DFT results

## Y3Sb2S [P-3m1]
PBEsol results
frequency of the lowest Γ-point optical mode (negative values denote imaginary frequencies): 88.80 cm⁻¹
basal-plane ρe-ph at 300 K: 31.35 μΩ cm
phonon-induced electrical resistivity in the c direction at 300 K: 56.69 μΩ cm
total EPC strength λ: 0.314
electron mean free path at 300 K: 7.756 nm

## CuZn2AlTe4 [I-42m]
PBEsol results
remark: doubtful
mean high-frequency relative permittivity: 9.612
lattice thermal conductivity (κxx + κyy + κzz)/3 at 300 K: 12.26 W/m·K
κph(300 K) perpendicular to the c axis: 12.32 W/m·K
phonon thermal conductivity along the c-axis at 300 K: 12.12 W/m·K
Tr(κL)/3 at 300 K with zero isotopic mass variance: 12.61 W/m·K
zero-frequency electronic refractive index (directional average): 3.100

## BaSe3 (barium triselenide) [P-421m], +3.6% uniaxial strain along [100], other dimensions held
r2SCAN results
E_strain: 5.946 meV per atom
tension-positive uniaxial stress: 1.744 GPa

## WLaMgCaO6 [Cm]
SevenNet-0 (machine-learned potential) results
polycrystalline shear modulus in the Voigt-Reuss-Hill approximation: 39.95 GPa
E_Hill: 107.4 GPa
ν (Hill average): 0.344
polycrystalline longitudinal sound velocity: 5.410 km/s
vt (polycrystal): 2.637 km/s
θD from the mean sound velocity: 366.3 K

## AlTaO4 (aluminium tantalate) [Cmmm]
HISS results
theoretical direct band gap: 4.412 eV

## CdSnZn2Te4 [I-4]
PBEsol results
ΔEf: -0.2 eV per atom

## SnPb2S3 [Immm], +1% biaxial strain in the (010) plane
SG4 results
E_strain: 2.356 meV per atom
average in-plane stress (σxx + σyy)/2 (tensile > 0): 1.544 GPa

## MoNbTi3Si3 [P4mm], on the lattice of Ti3NbMoAl3
HSE06 results
near-Fermi-level density of states (DOS, window half-width ≈ 0.2 eV): 0.336 states/eV per atom
spin polarization near the Fermi level: -2.18 %
highest spin magnetic moment among all atomic sites: 0.772 μ_B

## ZnCuNi2 [C2/m]
r2SCAN results
frequency of the lowest Γ-point optical mode (negative values denote imaginary frequencies): 129.7 cm⁻¹

## Ga3CuAs2Te2 [P-4m2]
B1WC results
theoretical band-gap energy: 0.9 eV

## PNSe [P32]
SevenNet-l3i5 (machine-learned potential) results
incompressibility: 36 GPa

## Hf2S3Se [Pm]
CAM-B3LYP results
theoretical band-gap energy: 4.2 eV

## MgHgC4N4S4 [I-4]
r2SCAN results
remark: doubtful: two programs disagree under PBEsol
cell parameter along the c axis: 4.430 Å

## CdPb6STe6 [R3m], -0.75% biaxial strain in the (0001) plane
r2SCAN results
frequency of the lowest Γ-point optical mode (negative values denote imaginary frequencies): 19.81 cm⁻¹

## InPdSr [P-6m2]
HSE06 results
theoretical band-gap energy: 0.0 eV

## NbPd2Al [P4/mmm]
MACE-MPA-0 (machine-learned potential) results
elastic modulus C44: 103.1 GPa
ν (Hill average): 0.311
polycrystalline longitudinal sound velocity: 5.412 km/s
vt (polycrystal): 2.833 km/s
θD from the mean sound velocity: 380.9 K

## Cu3Au-type Ni3Pt, +0.5% biaxial strain in the (001) plane
LDA results
net magnetization: 0.6 Bohr magnetons per atom
observed: unstrained Ni3Pt (Cu3Au type (L1_2), ordered, Pm-3m): saturation moment per atom = 0.38 μB (annealed, ordered; extrapolated to 0 K)

## SnRaLiNaSe4 [I-4]
DD-PBE0 results
theoretical direct band gap: 3.294 eV

## In2GaAlP4 [Cm]
r²SCAN+D4 results
remark: without LO-TO splitting
top zone-centre optical mode: 430 cm⁻¹

## NiIrY2B2N2 [P-4m2]
PBEsol results
bulk resistivity at room temperature: 23 μΩ cm

## Cd4ZnBeTe6 [Cm]
HSE06 results
vt (polycrystal): 1.821 km/s
θD from the mean sound velocity: 191.8 K

## GeSi2 [Imma], -1% uniaxial strain along [010]
PBEsol results
atomic volume: 21 A^3/atom

## AgZnSc4Mg4 [Cmmm]
HSE06 results
incompressibility: 56 GPa

## Cu2VS4 [P-42m]
r²SCAN+D3(BJ) results
remark: without LO-TO splitting
top zone-centre optical mode: 474 cm⁻¹

## InIrBe4 [F-43m]
PBEsol results
frequency of the lowest Γ-point optical mode (negative values denote imaginary frequencies): 168.2 cm⁻¹
lattice thermal conductivity (κxx + κyy + κzz)/3 at 300 K: 9.823 W/m·K
Tr(κL)/3 at 300 K with zero isotopic mass variance: 9.853 W/m·K

## Al2GaN3 [Imm2], at 9 GPa
BEEF-vdW results
theoretical band-gap energy: 3.5 eV
observed: Al2GaN3 (alloy, P63mc): band gap = 4.87 eV (film, optical transmittance and reflectance)

## K2HfTaO6 [Fm-3m]
PBEsol results
near-Fermi-level density of states (DOS, window half-width ≈ 0.2 eV): 0.522 states/eV per atom
polycrystalline shear modulus in the Voigt-Reuss-Hill approximation: 98.89 GPa
E_Hill: 248.8 GPa
elastic modulus C11: 382.8 GPa
elastic modulus C12: 65.28 GPa
elastic modulus C44: 71.32 GPa

## AlCuTi4N2 [P-6m2]
PBEsol results
bulk resistivity at room temperature: 50 μΩ cm

## Lu4Sr3O9 [R32]
MACE-MPA-0+D3(BJ) (machine-learned potential) results
remark: without LO-TO splitting
top zone-centre optical mode: 666 cm⁻¹

## perovskite lanthanum scandate, -1.2% uniaxial strain along [010]
PBEsol results
frequency of the lowest Γ-point optical mode (negative values denote imaginary frequencies): 90.06 cm⁻¹
mean high-frequency relative permittivity: 5.083
zero-frequency electronic refractive index (directional average): 2.255
observed: LaScO3 (Pnma): refractive index = 2.15 (film, ellipsometry at 400 nm)

## PtAg2F6 [R-3], +0.75% shear strain between [1-100] and [0001]
LDA results
remark: doubtful: it relaxed to a cell whose proportions differ from the given one's by over 8%
E_strain: 0.030 meV per atom
shear component of the stress tensor: 0.093 GPa

## Zr4Te7Se [P3m1]
rVV10 results
atomic volume: 31 A^3/atom